DFT-PBEsol gives Ni2Cu3Al5 in Cm a volume of 13.1 Å³/atom. Measurements on undoped B6As (R-3m) find a band gap of 3.47 eV (0 K, photoluminescence at 8-294 K). HSEsol predicts that a Te substitutional on As in icosahedral boron arsenide (B6As) (1 in 4) has a calculated widest gap near the Fermi level of 2.600 eV and a calculated gap between filled and empty levels of 0.000 eV. DFT-PBEsol gives Ni3Pt in Cmmm a density of states within about 0.4 eV of the Fermi level of 1.475 states/eV per atom, a spin polarisation near the Fermi level of -55.56 % and a largest spin moment on one atom of 0.799 μB. PBE+D3(BJ) predicts that an atomically thin sheet of NbTaPdSe6 in Cm (1 layer) has a work function of 5.17 eV. DFT (LDA) gives an atomically thin sheet of 3R-MoSe2 (1 layer) a hole mass (harmonic mean over directions) of 0.629 m_e. DFT-PBEsol predicts that the (010) surface of TaNbSb2 in Imm2 (11.1 Å film) has a mean distance to the nearest neighbour of 2.750 Å, a distance between the film's outermost nuclei of 9.693 Å and a shortest distance between two atoms of 2.617 Å. PBE+D3 predicts that the (11-20) face of AlInNSb in P3m1 (7.8 Å film) (remark: doubtful: it includes the strain energy of another functional's geometry) has a surface energy of 0.31 J/m2. PET-MAD-S 1.6 (machine-learned potential) predicts that InB2N3 in Cm has a volume of 10.7 Å³/atom. DFT (LDA) gives the (11-20) face of ordered Ga0.5Al0.5N in P3m1 (7.9 Å film) an electron affinity of 3.97 eV. DFT-PBE gives a thin (100)-oriented layer of ScLaTe (about 9 Å thick (on the ordered crystal's own axes)) a lattice constant a of 4.434 Å, a lattice constant b of 8.584 Å, a mean distance to the nearest neighbour of 3.131 Å and a height between the outermost atoms of 6.812 Å. DFT-PBE predicts that the (110) face of NbP in I41md (5.9 Å film) has a surface energy of 2.16 J/m2. DFT-PBEsol predicts that a neutral Cr-site vacancy in Cr2FeS4 in Fd-3m (28-atom cell) has a mean outward shift of the defect site's first shell of neighbours of 0.107 Å and a largest shift of a host atom of 0.157 Å. DFT-PBE predicts that a Te substitutional on As in ordered Cd0.5Zn0.5As2 in F222 (1 in 16) (remark: doubtful) has a substitution energy of 0.40 eV. DFT-PBE predicts that Ti3CN2 in P-3m1 (remark: without LO-TO splitting) has a highest zone-center phonon frequency of 642 cm-1. MACE-MPA-0 (machine-learned potential) predicts that a neutral Te-site vacancy in SnTe2 in I41/amd (24-atom cell, Te-rich) has a formation energy of 0.24 eV. PET-OMat-S (machine-learned potential) gives hexagonal antiperovskite Ba3NaN a volume of 43.7 Å³/atom. rev-vdW-DF2 predicts that a sheet of MoSeTe in P-3m1 (3 layers) (remark: doubtful) has an electron affinity of 3.90 eV. DFT-PBE gives the (100) face of TiCs2BrICl4 in I4mm (14.8 Å film) (remark: doubtful: it includes the strain energy of another functional's geometry) a surface energy of 0.03 J/m2. DFT-PBE predicts that the (11-20) face of Mg3HgS3Se in P3m1 (8.3 Å film) has a surface energy of 0.39 J/m2. DFT-PBE gives a Se substitutional on Br in LiBr in I4/mmm (under +2% of biaxial strain in the (001) plane, 1 in 16) a substitution energy of 2.74 eV. bond-order (force field) gives the (110) face of zinc blende CdSe (6.5 Å film) a surface energy of 0.75 J/m2. PBE+D3(BJ) gives MoPBr in P63mc a bulk modulus of 64 GPa. DFT-PBE gives the (001) surface of Co2GeSi in P21 (4.5 Å film) a work function of 4.52 eV. When bulk PbSe0.5Te0.5 (alloy, Fm-3m) is measured, the band gap is 0.3 eV (300 K, optical gap). HSE03 predicts that the (11-20) surface of Pb2SeTe in R-3m (8.8 Å film) has a calculated smallest direct gap of 1.244 eV.